GaPtSi in P4/nmm by r2SCAN meta-GGA => density 9.75 g/cm³, energy above competing phases -5 meV/atom, cohesive energy 4.97 eV/atom, states at Fermi level 0.33 per eV per atom
Ta2S in P4/nmm by r²SCAN+D4 => formation energy -0.69 eV per atom
AsK₂Na in Cmcm by HSE06 hybrid DFT => magnetic moment 0.00 μB per atom
α-As₂Te₃ by r²SCAN+rVV10 => volume 29.3 Å³ per atom; vs experiment: volume 28.45 Å³/atom (diffraction)
Hf₇O₄₈PtV₈W₄ in P1 by r2SCAN meta-GGA => formation energy -2.77 eV per atom
IrO₆ScY₂ in P2₁/c, Ca at the Y position (CaY) by r²SCAN, against HSE06's band edges => defect's acceptor level, above the valence-band top 0.68 eV, defect's deepest level, from the nearer band edge 0.68 eV, peak energy of the acceptor's emission 2.35 eV, defect's classical barrier to capture 2.10 eV
Fe3Co2B3 in I-42m, (110) surface by r2SCAN meta-GGA => surface energy 2.62 J/m²
Ca₃Cd₂Ga₉ in Immm by r2SCAN meta-GGA => magnetic moment 0.00 μB per atom
AlO₃Rh in R3c by DD-r²SCANH with spin-orbit coupling => calculated band gap 3.52 eV
H₆Mg₂Ru in Fm3̄m by r2SCAN meta-GGA => bulk modulus 81 GPa
InOs₃Sc₄ in Cmmm, (130)-oriented surface by r2SCAN meta-GGA => surface energy 1.92 J/m²
Hf₂₁Se₆Te₈ in Imm2 by r²SCAN+rVV10 => formation energy -0.86 eV per atom
CaCdO₈S₂ in I4̄m2, (310)-oriented surface by r2SCAN meta-GGA => surface energy 0.45 J/m²
Ba₂F₃LuO₂Se₄Si₂ in P4/mmm by HSE06 hybrid DFT => calculated band gap 3.13 eV
VP2O7 in P-1 by r²SCAN+U => bulk modulus 31 GPa
NH₄Mo₇S₁₄·3NH₃ in P3 by r²SCAN+rVV10 => volume 15.3 Å³ per atom